Calculated properties

compound; symmetry; system; theory; remark; result; measured
SSeSn; Pmn2_1; -; PET-OMat-S+D3(BJ) (machine-learned potential); -; mean atomic volume 24.2 A^3/atom; -
(10-10) h-MgO surface; -; t_film = 18.1 Å; RPBE; -; conduction band minimum below the vacuum level 1.88 eV; MgO (Fm-3m): electron affinity = 1 eV
Ga3InS2Se2; P3m1; -; PBE+D3(BJ); -; "lattice parameter a 3.755 angstrom; c 15.90 angstrom"; -
(10-10) AgCu2 surface; P-3m1; t_film = 9.3 Å; PET-OMat-S (machine-learned potential); -; surface energy per unit area 1.05 J/m^2; -
Ba3HfO9Zr2; P2/m; neutral Hf antisite on the Zr site (HfZr), supercell of 30 atoms; DFT (PBEsol); -; "mean radial displacement of the defect's first coordination shell (positive outward) -0.013 angstrom; maximum host-atom displacement 0.015 angstrom"; -
Ge3N8Sn3; P-6; neutral Ge antisite on the Sn site (GeSn), 28-atom cell, chemical potentials of the pure elements; DFT (PBE); -; E_form -0.81 eV; -
GeMg14N12Si; I222; -; PET-OMAD-S (machine-learned potential); -; bulk modulus B0 119 GPa; -
CTaV; P3m1; -; PW91; doubtful: it includes the strain energy of another functional's geometry; enthalpy of formation -0.53 eV atom⁻¹; -
Ti2NbCo8Al; Pmm2; neutral Nb-on-Ti antisite (next to 12 Co, 2 Nb and 2 Ti), 24-atom cell; DFT (PBEsol); -; "mean radial displacement of the defect's first coordination shell (positive outward) 0.009 angstrom; maximum host-atom displacement 0.022 angstrom"; -
AsIn3P2; P4mm; -; revPBE; doubtful: it includes the strain energy of another functional's geometry; enthalpy of formation -0.01 eV atom⁻¹; -
orthorhombic GeS; Pnma; sheet, 2 layers; PBE0@PBE; -; calculated lowest direct band-gap energy E_dir 2.791 eV; bulk GeS (Pnma): smallest direct gap = 1.59 eV (single crystal, 295 K, photoreflectance)
alpha-GeSe; Pnma; sheet, 4 layers; DFT-LDA; doubtful; cleavage energy Ecl 0.38 J/m^2; -
(110) CdMgO4Zn2 surface; Amm2; t_film = 7.7 Å; HSEsol; -; calculated E_gap 1.95 eV; -
ScNi2; Fd-3m; neutral N interstitial, 24-atom cell; DFT (r2SCAN); -; DOS within ~0.4 eV of EF 0.655 states/eV per atom; -
Ge5N8Si; I-4; -; DFT-LDA; -; "calculated largest energy gap near the Fermi level 2.340 eV; calculated E_gap (HOMO-LUMO) 2.340 eV"; -
(11-20) HgTe2Zn surface; P3m1; t_film = 9.0 Å; hybrid DFT (HSE06); -; conduction band minimum below the vacuum level 3.85 eV; -